Calculated properties

PBEsol run on BeTe (space group F-43m), +1.6% equibiaxial strain in (111), other strain components zero finished: harmonic mean of the directional hole effective masses = 0.289 m₀, strain energy per atom = 5.223 meV atom⁻¹, half-trace of the in-plane stress tensor (compression negative) = 2.294 GPa
PET-OMat-S (machine-learned potential) run on Zn6SSe2Te3 (space group Pm), (001) plane strained biaxially by -1.5% finished: strain energy per atom = 3.932 meV atom⁻¹, half-trace of the in-plane stress tensor (compression negative) = -1.670 GPa
PBEsol run on MnRh3Al2 (space group P4/mmm) (remark: not the ground state) finished: density of electronic states g(E) within roughly 0.2 eV on either side of the Fermi level = 0.365 states/eV per atom, spin polarization near the Fermi level = 54.00 %, largest local spin magnetic moment μ_spin = 3.642 Bohr magnetons, μ_orb of the most magnetic element = 0.014 Bohr magnetons
GW (G₀W₀@r2SCAN) run on Sn3ZnO4 (space group Amm2) finished: theoretical Eg = 1.54 eV
PBEsol run on TiZnPb2 (space group P4/mmm) (remark: doubtful) finished: mean Fermi velocity ⟨vF⟩ = 4.789 10⁵ m/s
LMBJ run on Au2InGaS4 (space group I-42m) finished: harmonic mean of the directional hole effective masses = 0.306 m₀
r2SCAN run on Hf2Zr2TiO10 (space group R3m) finished: formation enthalpy = -3.64 eV atom⁻¹
optB88-vdW run on LaNiO3 (space group R-3c), +2.4% uniaxial strain along [1-100], other dimensions held finished: density of electronic states g(E) within roughly 0.2 eV on either side of the Fermi level = 0.341 states/eV per atom
HSE06 run on YLuCu2Te4 (space group P2/m) finished: energy at which optical absorption first reaches 10 per micrometre = 2.099 eV, reflectivity at 589 nm = 37.76 %, n(589 nm) = 4.129, k at 589 nm = 0.481, n(193 nm) = 2.103, k at 193 nm = 1.930
r2SCAN run on MoO2 (space group Pa-3) finished: net spin moment = 0.67 μB/atom
LDA run on SnBiTe3 (space group R-3) (remark: doubtful: the gap is so narrow that the bands may be crossed or inverted) finished: theoretical minimum vertical band gap = 0.088 eV
vdW-DF-cx run on TaP (space group I4_1md), (100) plane strained biaxially by -3% finished: cell volume per atom = 15.1 Å^3/atom
DD-r2SCANH run on Bi2Ge2O7 (space group Fd-3m), +2.4% uniaxial strain along [001] finished: theoretical Eg = 4.14 eV
SevenNet-l3i5 (machine-learned potential) run on CoPt3Pd4 (space group C2/m) (remark: without LO-TO splitting) finished: highest-frequency Γ mode without LO–TO splitting = 214 cm⁻¹
r2SCAN run on Ta4W5 (space group I4/mmm) finished: cell volume per atom = 16.7 Å^3/atom
PET-OMat-S (machine-learned potential) run on YMn2Sn2 (space group I4/mmm) (remark: not the ground state) finished: cell volume per atom = 21.2 Å^3/atom
r2SCAN run on SrCaNi4F12 (space group C2/m), -1% biaxial strain in the (001) plane finished: largest local spin magnetic moment μ_spin = 1.756 Bohr magnetons, strain energy per atom = 1.092 meV atom⁻¹, half-trace of the in-plane stress tensor (compression negative) = -1.000 GPa
r2SCAN run on WTi2Se6 (space group P-31m) finished: density of electronic states g(E) within roughly 0.2 eV on either side of the Fermi level = 0.204 states/eV per atom, spin polarization near the Fermi level = 81.99 %, largest local spin magnetic moment μ_spin = 1.301 Bohr magnetons
r2SCAN run on Ba6MgAg (space group I4/mmm) finished: cell volume per atom = 51.8 Å^3/atom
LDA run on WC-type NbN, shear strain of +4.5% between the [0001] and [11-20] directions finished: theoretical Eg = 0.00 eV [measured: unstrained NbN (δ, cubic, Fm-3m): band gap = 0 eV (a metal, no gap)]
PET-OMat-S (machine-learned potential) run on Li2Ta2Se3S (space group P3m1) finished: K0 = 73 GPa
LDA run on ordered Mg0.875Cd0.125O (space group R-3m) finished: theoretical minimum vertical band gap = 2.507 eV
r2SCAN+rVV10 run on epsilon-MoO3, (001) plane strained biaxially by -1.5% finished: theoretical minimum vertical band gap = 2.888 eV [measured: MoO3 (orthorhombic alpha-MoO3, Pnma): smallest direct gap = 3.2 eV (nanostructure, diffuse reflectance spectroscopy)]
r2SCAN run on CdScPS (space group R3m) finished: harmonic mean of the directional hole effective masses = 1.790 m₀, modulus of rigidity (Hill average) = 14.16 GPa, Hill Young's modulus EH = 39.53 GPa, C11 = 83.52 GPa, C12 = 51.41 GPa
r2SCAN+D3(BJ) run on AlGa3P2As2 (space group R3m) (remark: doubtful: it includes the strain energy of another functional's geometry) finished: formation enthalpy = -0.51 eV atom⁻¹
r2SCAN run on AgCuIn (space group P-6m2) finished: lattice parameter a = 4.609 Å, unit-cell parameter c = 11.15 Å, crystal density = 9.267 g/cm³, average nearest-neighbor distance ⟨dNN⟩ = 2.669 Å
PBEsol run on MgZnPbSnTe4 (space group P2/m) finished: cell volume per atom = 28.1 Å^3/atom
PBEsol run on CdSr2O3 (space group C2/m) finished: shear sound speed (polycrystalline) = 2.733 km s⁻¹, ΘD (elastic) = 366.3 K
PBEsol run on MgBeZn3Se5 (space group Imm2) finished: theoretical minimum vertical band gap = 1.772 eV
BEEF-vdW run on LaAl2Si2 (space group P-3m1) finished: formation enthalpy = -0.40 eV atom⁻¹
PBEsol run on Ba2SrCdTe4 (space group Imma), Imma order with 46% unlike pairs finished: cell volume per atom = 36.6 Å^3/atom
PET-OMAD-S (machine-learned potential) run on La5ZnPb3 (space group P6_3/mcm), (0001) plane strained biaxially by -1.6% finished: strain energy per atom = 4.740 meV atom⁻¹, half-trace of the in-plane stress tensor (compression negative) = -1.579 GPa